DFT (LDA) run on MnAu3(100) slab in I4/mmm, film 6.0 angstroms in thickness (remark: doubtful: it includes the strain energy of another functional's geometry) finished: E_surf = 1.91 J/m2
DFT (r2SCAN) run on Au3CuSn4 in P-3m1, neutral vacant gold site (site 4 of 4), 48-atom supercell finished: near-Fermi-level density of states (DOS, window half-width ≈ 0.4 eV) = 0.349 states/eV per atom
DFT (r2SCAN) run on ZrMnRh2 in Fm-3m finished: total magnetic moment per atom = 1.21 μB/atom
hybrid DFT (HSE06) run on L21 YCu2In(110) slab, film 4.6 angstroms in thickness finished: work function φ = 3.35 eV
DFT (PBEsol) run on Ca2YPt9 in C2/m finished: near-Fermi-level density of states (DOS, window half-width ≈ 0.4 eV) = 0.625 states/eV per atom
BEEF-vdW run on HfZr3Sb2As2 in P3m1 finished: near-Fermi-level density of states (DOS, window half-width ≈ 0.4 eV) = 0.334 states/eV per atom
r2SCAN+D3(BJ)-ATM run on InAl4P4As in R3m, neutral In-on-Al antisite (site 2 of 4), 40-atom cell, from the pure elements finished: E_f = 0.75 eV
rev-vdW-DF2 run on ordered W0.5Mo0.5SSe in C2/m, 2D sheet, 2 monolayers finished: theoretical band gap Eg = 1.44 eV; vs measured: W0.5Mo0.5SSe (alloy, P63/mmc): optical gap 1.74 eV (nanostructure, UV-Vis absorbance)